Computed values

Task: estimate the PBEsol+D3(BJ) result for Rb3NaAuICl2 (No. 6).
Answer: volume per atom 34 Å3/atom

Task: estimate the vdW-DF3-opt2 result for ordered Ta0.5Nb0.5Co3 (No. 225).
Answer: volume per atom 12 Å3/atom

Q: What does LDA give for In2AlGaTe4 (No. 8)?
A: The volume per atom is 28 Å3/atom.

Task: estimate the WC result for PbCd3Zn2Se6 (No. 8).
Answer: volume per atom 27 Å3/atom

Q: What does LDA give for YTa2Ge2 (No. 139)?
A: The volume per atom is 19 Å3/atom.

Q: What does PBEsol give for Mn2AlGe (No. 107) (under uniaxial strain of +2% in the [110] direction)?
A: The volume per atom is 13 Å3/atom.

Q: What does HSE06 give for Mg2Al3GaO8 (R-3m)?
A: The volume per atom is 10 Å3/atom.

Measurements on unstrained Ca3WO6 (P21/c) find a volume of 12.91 Å³/atom (diffraction).
Task: estimate the r²SCAN result for Ca3WO6 (No. 12) (under uniaxial strain of +1.5% in the [100] direction).
Answer: volume per atom 13 Å3/atom